{"compound": "CsRbPtI6", "space_group": "F-43m", "system": "-0.8% (111) biaxial strain", "method": "r2SCAN", "strain energy [meV atom⁻¹]": 0.471, "half-trace of the in-plane stress tensor (compression negative) [GPa]": -0.207}
{"compound": "zinc-blende InSb", "space_group": "F-43m", "measured": "band gap 0.18 eV (sphalerite, at Γ)", "method": "r2SCAN", "remark": "doubtful: the gap is so narrow that the bands may be crossed or inverted", "calculated E_gap [eV]": 0.02}
{"compound": "PbGe5C2", "space_group": "P3m1", "method": "MACE-MPA-0 (machine-learned potential)", "remark": "doubtful: it includes the strain energy of another functional's geometry", "formation energy [eV/atom]": 1.05}
{"compound": "ordered Sn0.5Si0.5O2", "space_group": "Cmmm", "system": "-1.5% (100) biaxial strain", "method": "rigid-ion Morse (force field)", "frequency of the lowest Γ-point optical mode (negative values denote imaginary frequencies) [cm-1]": -162.8}
{"compound": "V2SeP", "space_group": "P-6m2", "method": "PET-OMat-S (machine-learned potential)", "frequency of the lowest Γ-point optical mode (negative values denote imaginary frequencies) [cm-1]": 212.4}
{"compound": "ordered Sn0.25Ge0.5Si0.25O2", "space_group": "C2/m", "system": "-0.5% (001) biaxial strain", "method": "PBEsol+D3", "effective mass of electrons [m₀]": 0.26}
{"compound": "Sc2Ge2Te5", "space_group": "P3m1", "system": "ordered, space group P3m1, 14% unlike pairs", "method": "LDA", "near-Fermi-level density of states (DOS, window half-width ≈ 0.4 eV) [states/eV per atom]": 0.371}
{"compound": "Ga2O3", "space_group": "Ia-3", "measured": "Ga2O3 (β, C2/m): electron mass 0.28 m_e (single crystal, approximate)", "method": "PBEsol", "effective mass of electrons [m₀]": 0.23}
{"compound": "Mn3Ga", "space_group": "Pm-3n", "measured": "Mn3Ga (tetragonal DO22, I4/mmm): band gap 0 eV (a metal, no gap)", "method": "PW91", "remark": "not the ground state", "calculated E_gap [eV]": 0.00}
{"compound": "In5S5Cl", "space_group": "P21/m", "system": "+2.25% biaxial strain in the (001) plane", "method": "PET-MAD-S 1.6 (machine-learned potential)", "strain energy [meV atom⁻¹]": 4.573, "half-trace of the in-plane stress tensor (compression negative) [GPa]": 1.280}
{"compound": "AuGaTe2", "space_group": "R3m", "method": "PW91", "near-Fermi-level density of states (DOS, window half-width ≈ 0.2 eV) [states/eV per atom]": 0.275}
{"compound": "AgCrHfS4", "space_group": "P2/m", "system": "+1.6% uniaxial strain along [100]", "method": "r2SCAN", "net magnetization [μ_B/atom]": 0.43}
{"compound": "BaMn2SnO6", "space_group": "P4/mmm", "method": "PET-OMat-S (machine-learned potential)", "bulk elastic modulus [GPa]": 141}
{"compound": "La2ScAlO6", "space_group": "P4/mmm", "system": "with the lattice vectors of La2LuAlO6", "method": "PBEsol", "effective mass of electrons [m₀]": 0.61}
{"compound": "Nb2CN", "space_group": "P4/nmm", "system": "+4.5% strain applied along the [001] axis", "method": "PET-MAD-S 1.6 (machine-learned potential)", "strain energy [meV atom⁻¹]": 27.14, "uniaxial tensile stress (negative in compression) [GPa]": 15.46}
{"compound": "ordered Hg0.5Cd0.5S0.75Se0.25", "space_group": "P3m1", "method": "SevenNet-l3i5 (machine-learned potential)", "G_VRH [GPa]": 14.37, "Hill Young's modulus EH [GPa]": 39.29, "C11 [GPa]": 69.82, "C12 [GPa]": 42.18, "C13 [GPa]": 35.37, "C33 [GPa]": 77.17}
{"compound": "NbWS4", "system": "nanosheet, +2% in-plane uniaxial strain perpendicular to the shortest lattice vector", "method": "PBEsol", "lattice parameter a [Å]": 3.215, "cell length b [Å]": 5.723, "mean distance to the closest neighbouring atom [Å]": 2.417, "z_max − z_min of the atomic positions [Å]": 3.112, "min. Nb–1NN distance [Å]": 2.438, "distance from Nb to its farthest first-shell neighbor [Å]": 2.480}
{"compound": "ZrTaC2", "space_group": "Pmmm", "method": "PBE", "crystallographic density Dx [g/cm^3]": 9.621, "mean distance to the closest neighbouring atom [Å]": 2.263, "lattice parameter a [Å]": 3.091, "cell length b [Å]": 3.304, "lattice parameter c [Å]": 5.004, "average of the 4 shortest interatomic distances from the C site [Å]": 2.263}
{"compound": "zinc-blende GaN", "measured": "GaN (P63mc): volume 11.52 Å³/atom (diffraction)", "method": "PBE", "V/N [A^3/atom]": 11.8}
{"compound": "KLaHf2O6", "space_group": "P4/mmm", "system": "at 1.5 GPa", "method": "r2SCAN+D3(BJ)-ATM", "remark": "without LO-TO splitting", "highest Γ-point phonon frequency [cm-1]": 799}
{"compound": "MgPb2S2Se", "space_group": "Immm", "method": "PBE", "direction-averaged hole mass mh (harmonic mean) [m₀]": 0.248, "G_VRH [GPa]": 21.37, "Hill Young's modulus EH [GPa]": 56.69, "VRH Poisson's ratio": 0.327, "longitudinal wave velocity of the polycrystalline aggregate [km s⁻¹]": 3.586}
{"compound": "CaCuV4O12", "space_group": "P-1", "system": "+0.75% biaxial strain in the (001) plane", "method": "PBE", "lattice parameter a [Å]": 5.467, "cell length b [Å]": 7.062, "lattice parameter c [Å]": 7.233, "crystallographic density Dx [g/cm^3]": 3.264, "mean distance to the closest neighbouring atom [Å]": 1.765, "min. O–1NN distance [Å]": 1.634}
{"compound": "L12 TiPd3", "space_group": "Pm-3m", "measured": "volume 13.94 Å³/atom (diffraction)", "method": "revPBE", "V/N [A^3/atom]": 15.4}
{"compound": "Pb2TiSnO6", "space_group": "P4mm", "system": "-3.6% strain applied along the [001] axis", "method": "MACE-MPA-0 (machine-learned potential)", "strain energy [meV atom⁻¹]": 3.655, "uniaxial tensile stress (negative in compression) [GPa]": -2.803}
{"compound": "Ti2GeO6", "space_group": "C2", "method": "r2SCAN", "remark": "doubtful", "direction-averaged hole mass mh (harmonic mean) [m₀]": 3.770}
{"compound": "CuH", "space_group": "P63mc", "method": "GW (G0W0@PBEsol)", "calculated direct band gap [eV]": 1.739}
{"compound": "Ga2NP", "space_group": "P3m1", "system": "-0.5% biaxial strain in the (0001) plane", "method": "LDA", "near-Fermi-level density of states (DOS, window half-width ≈ 0.2 eV) [states/eV per atom]": 0.082, "strain energy [meV atom⁻¹]": 0.574, "half-trace of the in-plane stress tensor (compression negative) [GPa]": -1.204}
{"compound": "La2Y2Al2O9", "space_group": "P3m1", "method": "MACE-MPA-0 (machine-learned potential)", "formation energy [eV/atom]": -3.09}
{"compound": "Sr2TiSnO6", "space_group": "P4/mmm", "method": "MACE-MPA-0 (machine-learned potential)", "remark": "without LO-TO splitting", "highest Γ-point phonon frequency [cm-1]": 747}
{"compound": "Ag5CoO4", "space_group": "Pmn21", "method": "PBE+U", "largest atomic spin magnetic moment [μ_B]": 2.910}
{"compound": "trigonal Te", "space_group": "P3121", "system": "+2% biaxial strain in the (0001) plane", "measured": "unstrained Te (P3121): a = 4.457, c = 5.929 Å (diffraction); unstrained Te (hexagonal (trigonal symmetry), P3121): density 6.24 g/cm³ (298 K)", "method": "PBE", "lattice parameter a [Å]": 4.601, "lattice parameter c [Å]": 5.889, "crystallographic density Dx [g/cm^3]": 5.889, "mean distance to the closest neighbouring atom [Å]": 2.878, "min. Te–1NN distance [Å]": 2.878, "distance from Te to its farthest first-shell neighbor [Å]": 3.560}
{"compound": "ilmenite NaBiO3", "space_group": "R-3", "system": "strained +3.6% in shear between [11-20] and [1-100]", "method": "PBE+D3", "calculated direct band gap [eV]": 1.008}